Simulation summary

rock-salt EuSe (Fm-3m) / HSE06+D3 / spin moment of Eu: 6.90 μB; vs experiment: ordered moment = 6.96 μB (NaCl type, for Eu, extrapolated to 0 K)
bunsenite (nickel oxide) / r²SCANh / computed band gap: 4.02 eV; vs experiment: band gap = 4.0 eV (NaCl type, approximate experimental value)
hexagonal LaBr3 (P63/m) / r²SCAN+rVV10 / formation energy: -2.30 eV per atom; vs experiment: formation enthalpy = -907.09 kJ/mol, or -2.3503 eV/atom (298 K)
RbTbSe2 (R-3m) / RPBE / volume: 32.9 Å³ per atom; vs experiment: volume = 30.37 Å³/atom (153 K, diffraction)
alpha-PbAlO(BO3) / vdW-DF2 / isotropic shear modulus: 43.3 GPa / isotropic Young's modulus: 109 GPa / isotropic Poisson's ratio: 0.255 / elastic constant C11: 73.3 GPa / elastic constant C12: 30.4 GPa / elastic constant C13: 76.4 GPa
rock-salt calcium selenide (Fm-3m), geometry: r2SCAN-rVV10 / r²SCAN+rVV10 with independent particles and HSE06's gap / electronic permittivity: 5.00; vs experiment: electronic permittivity = 5.1 (rock-salt)
pyrite-type ruthenium disulfide (Pa-3), r²SCAN-relaxed geometry / LC-ωPBE / computed least direct gap: 6.83 eV; vs experiment: smallest direct gap = 1.85 eV
MgAl2O4 spinel (Fd-3m) / PBE (remark: of the electrons alone, at long wavelengths) / refractive index: 1.76 / birefringence: 0.000; vs experiment: refractive index = 1.719 (spinel, ceramic, at 546 nm)
Bi3(TeO6)(BO3) (P63) / r²SCAN, corrected for spin-orbit coupling / computed least direct gap: 2.96 eV
Ba4Ru3O10 (Cmce) / vdW-DF-cx / elastic constant C33: 169 GPa / elastic constant C44: 49.1 GPa / elastic constant C66: 44.5 GPa
La2MgTiO6 (P21/c) / HSE06+D3 / static dielectric constant: 27.3; vs experiment: static permittivity = 27.6 (powder, microwave resonator)
tetragonal spinel lithium zinc niobate (P4322) / RPBE / static dielectric constant: 19.9; vs experiment: static permittivity = 15.6 (powder, microwave dielectric measurement)
tetradymite-type Sb2Te2Se / r2SCAN / lattice constant a: 4.220 Å / lattice constant c: 31.446 Å; vs experiment: a = 4.178, c = 29.896 Å (rhombohedral tetradymite, 300 K, hexagonal setting, powder XRD)
zinc chromite (ZnCr2O4) (Fd-3m) / revPBE+D3 / electronic permittivity: 5.95
La3CuGeSe7 (P63), geometry: r2SCAN-rVV10 / r²SCAN+rVV10 with independent particles and HSE06's gap, where absorption reaches 1 per μm (remark: by direct transitions alone, 0.36 eV above the indirect gap) / computed optical gap: 2.51 eV; vs experiment: band gap = 2.0 eV (hexagonal, approximate value)
zircon lutetium orthovanadate / PBE (remark: the highest of several in any direction) / LO phonon at Γ: 930 cm⁻¹
Os2Si3 (Pbcn) / r²SCAN, corrected for spin-orbit coupling / formation energy: -0.42 eV per atom; vs experiment: formation enthalpy = -0.429 eV/atom (298 K)
beta-sodium disulfide (P63/mmc) / B3LYP / computed band gap: 2.64 eV
GdC2 (I4/mmm) / rVV10 / lattice constant a: 3.759 Å / lattice constant c: 6.303 Å; vs experiment: a = 3.718, c = 6.275 Å (α, tetragonal CaC2 type)
rock-salt yttrium nitride (Fm-3m), r²SCAN-relaxed geometry / r²SCAN with spin-orbit coupling / computed band gap: 0.56 eV; vs experiment: band gap = 1.5 eV
geikielite (magnesium titanate), r²SCAN-relaxed geometry / B3LYP / computed least direct gap: 5.58 eV; vs experiment: band gap = 3.7 eV (geikielite)
magnesium thiogallate (MgGa2S4) (C2/c) / r²SCANh / electronic permittivity: 4.97
K2Zn(CN)4 (Fd-3m) / rVV10 / lattice constant a: 12.439 Å; vs experiment: a = 12.57 Å (H1_1 (spinel type), diffraction)
chalcostibite CuSbS2 (Pnma), on the r2SCAN+rVV10 structure / HSE06 / computed band gap: 1.62 eV; vs experiment: band gap = 1.4 eV (powder, diffuse reflectance)